A15 Nb3Ge (Pm-3n): calculated and measured properties

Transverse speed of sound
- calculated, GGA-PBE: 2.61 km/s
- calculated, PET-OMat-S (machine-learned potential): 2.727 km/s
- calculated, optB88-vdW: 2.56 km/s
- calculated, RPBE: 2.54 km/s
- calculated, GGA-PBEsol: 2.75 km/s
- calculated, vdW-DF3-opt2: 2.68 km/s
- calculated, LDA: 2.81 km/s
- calculated, MS2: 2.75 km/s
- calculated, BEEF-vdW: 2.65 km/s
- calculated, revPBE+D3: 2.96 km/s
- calculated, vdW-DF-cx: 2.74 km/s
- calculated, BLYP: 2.26 km/s
- calculated, AM05: 2.79 km/s
- calculated, r²SCAN+D4: 2.73 km/s
- lab: 2.9 km/s (300 K)

Lattice constant a
- calculated, AM05: 5.097 Å
- calculated, vdW-DF3-opt2: 5.129 Å
- calculated, PBE0: 5.126 Å
- calculated, r²SCAN0: 5.122 Å
- calculated, GGA-PBE: 5.16 Å
- calculated, HSE06+D3: 5.047 Å
- calculated, B3LYP: 5.188 Å
- calculated, optB88-vdW: 5.157 Å
- calculated, LAK: 5.215 Å
- calculated, HSE: 5.129 Å
- calculated, rev-vdW-DF2: 5.134 Å
- calculated, GGA-PBEsol: 5.103 Å
- calculated, BEEF-vdW: 5.167 Å
- calculated, BLYP: 5.237 Å
- lab: 5.179 Å (A15, nominal composition, annealed at 1350 C, sample contains Nb5Ge3, X-ray diffraction)
- lab: 5.142 Å (A15, CVD, unirradiated, about 76 at% Nb, X-ray diffraction)
- lab: 5.168 Å (cubic, X-ray diffraction)
- lab: 5.174 Å (A15, neutron irradiated to 3.4e19 n/cm2, disordered, X-ray diffraction)

Density
- calculated, GGA-PBE: 8.489 g/cm³
- calculated, r²SCAN: 8.56 g/cm³
- calculated, BEEF-vdW: 8.46 g/cm³
- calculated, GGA-PBEsol: 8.782 g/cm³
- lab: 8.47 g/cm³ (β-W type, X-ray density)

Debye temperature
- calculated, vdW-DF2: 299 K
- calculated, optB86b-vdW: 349 K
- calculated, SCAN: 339 K
- calculated, AM05: 366 K
- calculated, GGA-PBE: 338 K
- calculated, r²SCANh: 346 K
- calculated, BEEF-vdW: 343 K
- calculated, rVV10: 340 K
- calculated, PBE0: 256 K
- calculated, LDA: 370 K
- calculated, OFR2: 347 K
- calculated, PBE+D3: 369 K
- calculated, vdW-DF3-opt2: 349 K
- calculated, GGA-PBEsol: 360 K
- lab: 302 K (calorimetric, crystalline, low-temperature limit)
- lab: 304 K (A15, calorimetric, low-temperature specific heat)

Band gap
- calculated, MS2: 0.00 eV
- calculated, PW91: 0.00 eV
- calculated, SG4: 0.00 eV
- calculated, RPBE: 0.00 eV
- calculated, TM: 0.00 eV
- calculated, GGA-PBE: 0.00 eV
- calculated, LDA: 0.00 eV
- calculated, HSE: 0.00 eV
- calculated, r²SCAN: 0.00 eV
- calculated, rSCAN: 0.00 eV
- calculated, MS-PBEl: 0.00 eV
- calculated, PBEsol+SOC: 0.00 eV
- calculated, GGA-PBEsol: 0.00 eV
- calculated, BEEF-vdW: 0.00 eV
- lab: 0 eV (a metal, no gap)

Volume
- calculated, r²SCAN0: 16.8 Å³/atom
- calculated, WC: 16.66 Å³/atom
- calculated, GGA-PBEsol: 16.61 Å³/atom
- calculated, PBE0: 16.84 Å³/atom
- calculated, optB86b-vdW: 16.89 Å³/atom
- calculated, revPBE: 17.42 Å³/atom
- calculated, LDA: 16.2 Å³/atom
- calculated, r²SCANh: 16.94 Å³/atom
- calculated, r²SCAN: 17.02 Å³/atom
- calculated, r²SCAN+SOC: 17.05 Å³/atom
- calculated, GGA-PBE: 17.18 Å³/atom
- calculated, BEEF-vdW: 17.24 Å³/atom
- calculated, MS2: 16.77 Å³/atom
- calculated, HSE: 16.87 Å³/atom
- lab: 17.25 Å³/atom (diffraction)

Longitudinal speed of sound
- calculated, MS2: 5.63 km/s
- calculated, optB86b-vdW: 5.54 km/s
- calculated, vdW-DF-cx: 5.61 km/s
- calculated, GGA-PBEsol: 5.61 km/s
- calculated, BLYP: 5.11 km/s
- calculated, OFR2: 5.57 km/s
- calculated, AM05: 5.65 km/s
- calculated, PET-OMat-S (machine-learned potential): 5.383 km/s
- calculated, r²SCAN+D4: 5.61 km/s
- calculated, rVV10: 5.47 km/s
- calculated, GGA-PBE: 5.44 km/s
- calculated, SCAN: 5.51 km/s
- calculated, BEEF-vdW: 5.47 km/s
- calculated, LDA: 5.7 km/s
- lab: 5.78 km/s (300 K)